DFT results

formula & symmetry & case & method & remark & result & expt. \\
\hline
hexagonal Ag2O & P-3m1 & (11-20) surface, 7.7 Å film & r²SCAN & - & mean distance to the nearest neighbour 2.261 Å; distance between the film's outermost nuclei 6.428 Å; shortest distance between two atoms 2.225 Å & - \\
InS & C2/m & sheet, 1 layer & HSE06@PBE & - & computed smallest direct gap 3.002 eV & bulk InS (orthorhombic, Pnnm): smallest direct gap 2.58 eV (single crystal, 10 K, optical absorption) \\
CsInI2 & #164 & - & GGA-PBE & - & lattice constant a 5.175 Å; lattice constant c 8.939 Å; density 4.016 g/cm³; mean distance to the nearest neighbour 3.663 Å; mean distance from In to its 6 nearest neighbours 3.590 Å & - \\
KZnP & P63/mmc & neutral Zn interstitial, under -1% of biaxial strain in the (0001) plane, 24-atom cell & GGA-PBE & - & computed widest gap near the Fermi level 0.551 eV; computed gap between filled and empty levels 0.551 eV & - \\
NaNbS$_3$ & No. 160 & - & PBE0@PBE & - & computed band gap 2.01 eV & - \\
neighborite (sodium magnesium fluoride) & - & (100)-oriented surface, 8.2 Å slab & GGA-PBEsol & - & electron affinity 2.21 eV & - \\
Bi2Sb2S3TeSe2 & Pm & - & r2SCAN+D3(BJ) & - & hole mass (harmonic mean over directions) 0.499 m_e; energy of mixing from Bi2Sb2S3Te3 and Bi2Sb2S3Se3 in the R3m structure 3.491 meV/atom & - \\
CdHg$_2$Te$_3$ & No. 5 & Mg$_{Hg}$ defect, 1 out of 8 & GGA-PBEsol & doubtful: it includes the strain energy of another functional's geometry & substitution energy -1.34 eV & - \\
B11 ZrAg & P4/nmm & Au substituting for Ag, 1 in 16 & r2SCAN+SOC & - & density of states within about 0.4 eV of the Fermi level 0.520 states/eV per atom & - \\
Al4TeSSe2 & P3m1 & - & LDA+SOC & - & highest zone-centre vibration of the computed cell 456.6 cm⁻¹; energy of mixing from Al2TeSe and Al2SSe in the P-6m2 structure 21.24 meV/atom & - \\
SrAu$_2$Se$_4$ & No. 88 & neutral H$_{i}$ defect, 28-atom cell, μ$_i$ = μ$_i$(pure element) & PET-OMat-S (machine-learned potential) & - & formation energy 0.37 eV & - \\
Pt2SSe2Te & Cm & neutral Te vacancy, 36-atom cell, from the pure elements & GGA-PBEsol & - & formation energy 1.90 eV & - \\
Ni$_3$Te$_2$ & No. 11 & (010)-oriented surface, 11.5 Å slab & r²SCAN & - & density of states within about 0.2 eV of the Fermi level 0.822 states/eV per atom & - \\
CuSnO2 & P4mm & sheet, 3 layers & PBE+D3(BJ) & - & cleavage energy 0.39 J/m2 & - \\
TaWCN & Pmm2 & B substituting for C, 1 in 8 & GGA-PBEsol & - & substitution energy 0.81 eV & - \\
AuCuAl$_2$ & No. 11 & Pd$_{Au}$ defect, 1 out of 8 & GGA-PBEsol & - & density of states within about 0.4 eV of the Fermi level 0.252 states/eV per atom & - \\